DFT results

When CaAl2SiO6 (#14) is calculated with r²SCAN, the mean atomic volume is 10.5 A^3/atom.
When La3YO4F4 (P-43m) is calculated with r²SCAN, the mean atomic volume is 15.1 A^3/atom.
We ran GGA-PBEsol on CaLu2PbPo2 (#164) and found that its mean atomic volume is 30.4 A^3/atom.
We ran GGA-PBEsol on PtRhO2 (R-3m) and found that its mean atomic volume is 11.7 A^3/atom.
We ran r2SCAN+rVV10 on Tl2PbZr2S4 (P-3m1) and found that its mean atomic volume is 25.4 A^3/atom.
When Zr4CON2 (#139) is calculated with r²SCAN, the mean atomic volume is 12.3 A^3/atom.
We ran r²SCAN on B2 MgAg and found that its mean atomic volume is 18.0 A^3/atom. Experimentally, MgAg (Pm-3m) has a volume of 17.64 Å³/atom (diffraction).
We ran r2SCAN+rVV10 on the barium indium iodide BaIn4I6 (#139) and found that its mean atomic volume is 39.6 A^3/atom.
When CsClF (I4/mmm) is calculated with r2SCAN+rVV10, the mean atomic volume is 27.8 A^3/atom.
We ran rev-vdW-DF2 on Cs2PdBr6 (P-3m1) and found that its mean atomic volume is 33.2 A^3/atom.
When ReTc3 intermetallic (#187) is calculated with r²SCAN, the mean atomic volume is 14.3 A^3/atom.
We ran r²SCAN on LuRuB2 (Pnma) and found that its mean atomic volume is 11.9 A^3/atom. As measured, it has a volume of 11.93 Å³/atom (diffraction).